Computed values

cubic lithium nitride in Pm$\bar{3}$m
functional: TPSS
calculated VBM–CBM gap: 0.82 eV
measured: Li3N (hexagonal alpha-Li3N, P6/mmm): band gap = 2.18 eV (single crystal, optical measurement)

Cs2SeF4Cl2 in I4/m
functional: AM05
remark: doubtful
m$_{h}$* (harmonic average over directions): 3.804 m_0

Ti3Co2Cu in P4/mmm, -1.5% biaxial strain in the (001) plane
functional: PET-OMat-S (machine-learned potential)
lowest q = 0 optical phonon frequency ν$_{opt}$ (minus sign if imaginary): 87.60 1/cm

tetragonal AlAsGa$_{4}$Sb$_{4}$ in I$\bar{4}$m2
functional: PBEsol
remark: without LO-TO splitting
highest-frequency Γ mode without LO–TO splitting: 335 1/cm